First-principles data

With HSE, we obtain for CdZn5Se4Te2 in P31m (+0.8% biaxial strain in the (0001) plane) a computed band gap E$_g$ of 1.9 eV. With BEEF-vdW, we obtain for Cu$_2$HfZn in P4/mmm, tetragonal a DOS near E$_F$ (about ±0.2 eV) of 0.719 states/eV per atom and an average band velocity magnitude at E$_F$ of 4.477 10⁵ m/s. Calculations on Cl$_{10}$Ge$_4$H$_6$Si$_4$ in P$\bar{1}$, triclinic with r²SCAN+D3(BJ) yield a computed band gap E$_g$ of 4.2 eV. Calculations on Mn2Pt3Zn in P-3m1 with GGA-PBEsol (remark: not the ground state) yield a formation enthalpy of -0.3 eV per atom. With vdW-DF2, we obtain for Co$_2$S in Cmcm, orthorhombic (at 8 GPa) a computed band gap E$_g$ of 0.0 eV. With PET-OMAD-S (machine-learned potential), we obtain for AlNbPt in P$\bar{6}$2m, hexagonal a minimum optical phonon frequency ω$_{min}$ at the Γ point (imaginary modes negative) of 76.11 cm-1. Calculations on Co$_2$Pt in Cmcm, orthorhombic (spins parallel) with WC yield a largest local magnetic moment (spin contribution) of 1.741 μ_B. With GGA-PBEsol, we obtain for Ba2CdS3 in Pnma a V/N of 27 Å³/atom. In experiments on it, the volume is 27.77 Å³/atom (diffraction).